HfPtS2Se2 (space group Pm), sheet, 2 layers | HSE06@PBE | theoretical smallest direct gap: 1.356 eV
SbTaSe4 (space group #8), two-dimensional structure, 2 layers thick | DFT (r2SCAN) | work function: 5.53 eV
rock-salt AgCl (space group Fm-3m), (001) surface, 13.6 Å film | TPSS (remark: doubtful: it includes the strain energy of another functional's geometry) | surface energy: 0.10 J/m²
SnGe3 (space group P3m1) | PET-OMAD-S (machine-learned potential) | volume: 25.7 Å³ per atom
1T-TiSSe, two-dimensional structure, 1L nanosheet | r2SCAN+SOC | density of states at the Fermi level: 0.159 states/eV per atom
Zr8C3N5 (space group #1), neutral carbon monovacancy (site 3 of 3), vs. pure elements, 32 atoms/cell | DFT-PBEsol | formation energy: 1.34 eV
AlBP2 (space group #160) | PET-MAD-S 1.6+D3(BJ) (machine-learned potential) | volume: 15.7 Å³ per atom
(001)-oriented rock-salt cesium chloride surface (space group #225), film 6.9 angstroms in thickness | r2SCAN+D3(BJ) | ionization energy: 6.07 eV; vs measured: CsCl (Pm-3m): ionisation energy 7.71 eV (photoelectric threshold)
YVAs4 (space group #31) | DFT (LDA) | density of states within about 0.4 eV of the Fermi level: 0.360 states/eV per atom
Ba2SrTi3O9 (space group Cm), Zr substituting for Ti (site 3 of 3), 1 in 6 | PBEsol0 | theoretical widest gap near the Fermi level: 4.422 eV | theoretical gap between filled and empty levels: 4.422 eV
Cd9TeSe8 (space group #8), near configuration | Stillinger-Weber (force field) | interaction energy of the pair (negative for attraction): 0.001 eV
1T-titanium diselenide (space group #164) | optB86b-vdW | theoretical band gap: 0.00 eV; vs measured: band gap 0.07 eV
TiNbRu4Al2 (space group #166) | PET-OMat-S (machine-learned potential) | lowest optical phonon at the zone centre (negative if imaginary): 129.2 cm⁻¹
PtNiGeSi (space group #31) | DFT-PBEsol | formation energy: -0.54 eV per atom
MgCd2Cl6 (space group #162), two-dimensional structure, 3 layers thick | r2SCAN+D3(BJ) | mean distance to the nearest neighbour: 2.539 Å | height between the outermost atoms: 14.61 Å | mean spacing of the layers: 5.884 Å
(11-20)-oriented ZrWC2 surface (space group #187), film 4.6 angstroms in thickness | WC | density of states within about 0.2 eV of the Fermi level: 0.792 states/eV per atom
(001)-oriented ordered Ge0.4Si0.6 surface (space group #12), 5.3 Å slab, dangling bonds saturated with H | DFT (LDA) (remark: doubtful: it includes the strain energy of another functional's geometry) | surface energy relative to the bulk and H2 molecules: 0.239 J/m²
(110)-oriented Fe3Ni2 surface (space group #139), film 7.1 angstroms in thickness | DFT-PBE | density of states within about 0.2 eV of the Fermi level: 1.049 states/eV per atom | spin polarisation near the Fermi level: -68.00 % | largest spin moment on one atom: 2.975 μB
A15 Mo3Pt, gold on the platinum site, x_Au = 25% | DFT-PBEsol | density of states within about 0.4 eV of the Fermi level: 0.888 states/eV per atom
MoSeTe (space group #31), two-dimensional structure, 1L nanosheet | MACE-MPA-0 (machine-learned potential) (remark: doubtful: it includes the strain energy of another functional's geometry) | formation energy: -0.42 eV per atom
iron monoboride, (001) surface slab, t ≈ 7 Å, outermost B atoms replaced with Al | RPBE | density of states within about 0.2 eV of the Fermi level: 0.629 states/eV per atom | spin polarisation near the Fermi level: -35.32 % | largest spin moment on one atom: 1.756 μB
cobalt, (111) surface slab, t ≈ 8 Å, outermost Co atoms replaced with Pt | revPBE | density of states within about 0.2 eV of the Fermi level: 0.890 states/eV per atom | spin polarisation near the Fermi level: -55.44 % | largest spin moment on one atom: 1.802 μB
SrCaPBr, (110) surface slab, film thickness ~9 Å, plane indexed on the ordered lattice, Cd replacing the outermost Ca atoms | DFT-PBEsol | density of states within about 0.2 eV of the Fermi level: 0.347 states/eV per atom
(100)-oriented tetragonal zirconium dioxide surface, film 3.6 angstroms in thickness | WC | theoretical smallest direct gap: 3.670 eV; vs measured: ZrO2 (tetragonal, P42/nmc): smallest direct gap 5.87 eV (film, nanostructure, 5 nm layers in Al2O3 nanolaminate, Al2O3 absorption subtracted, optical transmission and reflection)
(10-10)-oriented cadmium sulphide surface (space group #194), film 9.9 angstroms in thickness | DFT (LDA) | surface energy: 0.68 J/m²
(10-11)-oriented anti-CdI2-type dititanium oxide surface, film 11.4 angstroms in thickness | MACE-MPA-0 (machine-learned potential) | surface energy: 1.59 J/m²
(111)-oriented fluorite-type strontium chloride surface (space group #225), film 16.0 angstroms in thickness | DFT-PBEsol | theoretical smallest direct gap: 5.504 eV; vs measured: bulk SrCl2 (Fm-3m): band gap 7.5 eV
CsCl-type SiRu (space group Pm-3m) | RPBE | theoretical band gap: 0.00 eV; vs measured: SiRu (P213): band gap 0.31 eV (activated resistivity)
ScHfFe4 (space group F-43m), neutral Sc-on-Fe antisite, 24-atom cell | DFT-PBEsol | density of states within about 0.4 eV of the Fermi level: 0.873 states/eV per atom | spin polarisation near the Fermi level: 1.05 % | net spin moment of the cell: 18.8 μB | largest spin moment on one atom: 1.598 μB
Li2ClF (space group #123) | r2SCAN+D3(BJ) | theoretical smallest direct gap: 7.292 eV
ordered MoS0.25Se0.25Te1.5 (space group #6), iron on the molybdenum site (site 1 of 4), 1/8 substitution | rev-vdW-DF2 | lattice constant a: 5.983 Å | lattice constant b: 3.454 Å | lattice constant c: 13.65 Å | mean distance from the doped site to its 6 nearest neighbours: 2.645 Å | change in volume per atom: -0.617 %
TiPt2S2Se4 (space group #8), two-dimensional structure, 2 layers thick | r2SCAN+D3(BJ) (remark: doubtful) | ionization energy: 5.81 eV